{"compound": "Ti2V4C5", "space_group": "C2/m", "method": "r2SCAN meta-GGA", "average volume per atom [Å^3/atom]": 10.1}
{"compound": "CaLa2ZnTi2O9", "space_group": "P2_1/c", "method": "HSE06 hybrid DFT", "average volume per atom [Å^3/atom]": 11.9}
{"compound": "CoPtSi", "space_group": "F-43m", "method": "r2SCAN meta-GGA", "average volume per atom [Å^3/atom]": 13.8}
{"compound": "SrLaTiTaO4N2", "space_group": "P1", "method": "r2SCAN meta-GGA", "average volume per atom [Å^3/atom]": 12.7}
{"compound": "ScHf7B8C4", "space_group": "R3m", "method": "r2SCAN meta-GGA", "average volume per atom [Å^3/atom]": 11.0}
{"compound": "TlNbI3Br2Cl", "space_group": "P1", "method": "r2SCAN+rVV10", "average volume per atom [Å^3/atom]": 36.7}
{"compound": "MgZnTi2O6", "space_group": "R3", "method": "r2SCAN meta-GGA", "average volume per atom [Å^3/atom]": 10.3}
{"compound": "Nb5MoB12", "space_group": "R-3m", "method": "r2SCAN meta-GGA", "average volume per atom [Å^3/atom]": 9.2}
{"compound": "Ba2Ca2Zn3As3F5", "space_group": "P4/nmm", "method": "r2SCAN meta-GGA", "average volume per atom [Å^3/atom]": 18.7}
{"compound": "Pb(IO3)2", "space_group": "P21", "method": "r2SCAN+rVV10", "average volume per atom [Å^3/atom]": 15.5}
{"compound": "RbHf6(CN2)2F21", "space_group": "Cm", "method": "r2SCANh", "average volume per atom [Å^3/atom]": 15.6}
{"compound": "RhSi4O8N2Br", "space_group": "P2_1/m", "method": "r2SCAN+rVV10", "average volume per atom [Å^3/atom]": 15.9}
{"compound": "CoNiPt", "space_group": "Ama2", "method": "r2SCAN meta-GGA", "average volume per atom [Å^3/atom]": 12.4}
{"compound": "WO2(SeO3)", "space_group": "P21/c", "method": "r2SCAN+D4", "average volume per atom [Å^3/atom]": 13.8}
{"compound": "InAsSe3", "space_group": "Pnma", "method": "r2SCAN+rVV10", "average volume per atom [Å^3/atom]": 26.8}
{"compound": "ZrTcGe", "space_group": "P4/nmm", "method": "r2SCAN meta-GGA", "average volume per atom [Å^3/atom]": 17.4}
{"compound": "CaMnSi2O6", "space_group": "C2/c", "method": "r2SCAN+U", "average volume per atom [Å^3/atom]": 11.6, "lab value": "volume = 11.48 Å³/atom (diffraction)"}
{"compound": "CsDyS2", "space_group": "R-3m", "method": "r2SCAN+rVV10", "average volume per atom [Å^3/atom]": 28.5}
{"compound": "Rb5NiO4", "space_group": "Pbca", "method": "r2SCAN+U", "average volume per atom [Å^3/atom]": 22.2}
{"compound": "MgPdF6", "space_group": "P-31c", "method": "r2SCAN meta-GGA", "average volume per atom [Å^3/atom]": 11.7, "lab value": "MgPdF6 (R-3): volume = 12.06 Å³/atom (diffraction)"}
{"compound": "CuTa4Te4", "space_group": "Pbam", "method": "rev-vdW-DF2", "average volume per atom [Å^3/atom]": 25.6}
{"compound": "Li2MgGa4", "space_group": "P6_3/mmc", "method": "r2SCAN meta-GGA", "average volume per atom [Å^3/atom]": 16.3}
{"compound": "Tl2CaO2", "space_group": "P-3m1", "method": "r2SCAN meta-GGA", "average volume per atom [Å^3/atom]": 19.6}
{"compound": "Ca7Si16O39", "space_group": "R-3", "method": "r2SCAN meta-GGA", "average volume per atom [Å^3/atom]": 15.5}